First-principles data

rhombohedral perovskite lanthanum aluminate was studied in DFT-r2SCAN (remark: without LO-TO splitting), where its highest zone-center phonon frequency equals 768 cm⁻¹. Within DFT-PBEsol, D022 Pt₃V [I4/mmm, #139] (+1.5% uniaxial deformation along [110], cell otherwise fixed) (remark: without LO-TO splitting) is found to have a highest zone-center phonon frequency of 180 cm⁻¹. ordered In₀.₂Ga₀.₈Sb [R3m, #160] (at 3 GPa) was studied in DFT-PBEsol (remark: without LO-TO splitting), where its highest zone-center phonon frequency equals 230 cm⁻¹. ClCsF₂ [R3̄m, #166] was studied in r²SCAN+D4 (remark: without LO-TO splitting), where its highest zone-center phonon frequency equals 453 cm⁻¹. CdHgSe₅Zn₃ [R3m, #160] was studied in Stillinger-Weber (force field) (remark: without LO-TO splitting), where its highest zone-center phonon frequency equals 324 cm⁻¹. Hf2ZrN [Cmmm] (+1.2% uniaxial strain along [010]) was studied in DFT-HSE06 (remark: without LO-TO splitting), where its highest zone-center phonon frequency equals 629 cm⁻¹. Within DFT-r2SCAN, As₂BaCdSr [Cmc2₁, #36] (remark: without LO-TO splitting) is found to have a highest zone-center phonon frequency of 175 cm⁻¹. cadmium diarsenide [I4₁22, #98] was studied in DFT (LDA) (remark: without LO-TO splitting), where its highest zone-center phonon frequency equals 257 cm⁻¹. F₆MnZn [R3̄, #148] was studied in DFT-r2SCAN (remark: without LO-TO splitting), where its highest zone-center phonon frequency equals 636 cm⁻¹. lanthanum tantalate [Cmc2₁, #36] (ε_biax = +1.5% in the (100) plane) was studied in DFT-PBEsol (remark: without LO-TO splitting), where its highest zone-center phonon frequency equals 808 cm⁻¹. Measurements on unstrained LaTaO4 (P21/c) find a highest zone-centre phonon of 832 cm⁻¹ (polycrystal, 97.5% dense, infrared reflectivity fit). Within PET-OMat-S (machine-learned potential), AgGaPt₂ [I4/mmm, #139] (remark: without LO-TO splitting) is found to have a highest zone-center phonon frequency of 193 cm⁻¹. Within DFT-PBEsol, Ge₃PbSi [Imm2, #44] (+3% uniaxial deformation along [010], cell otherwise fixed) (remark: without LO-TO splitting) is found to have a highest zone-center phonon frequency of 408 cm⁻¹. Within MACE-MPA-0 (machine-learned potential), CrB-type nickel monoboride ([100]–[010] shear strain: +2.25%) (remark: without LO-TO splitting) is found to have a highest zone-center phonon frequency of 694 cm⁻¹. GeZr₂ [P4/nmm, #129] was studied in DFT (LDA) (remark: without LO-TO splitting), where its highest zone-center phonon frequency equals 253 cm⁻¹. Al₅As₅Ga₂Sb₂ [R3m, #160] was studied in PET-OMat-S (machine-learned potential) (remark: without LO-TO splitting), where its highest zone-center phonon frequency equals 364 cm⁻¹. GaGe₂InSr₂Zn₄ [Amm2, #38] (with the lattice vectors of Sr₂Zn₄AlGaGe₂) was studied in DFT-PBEsol (remark: without LO-TO splitting), where its highest zone-center phonon frequency equals 250 cm⁻¹.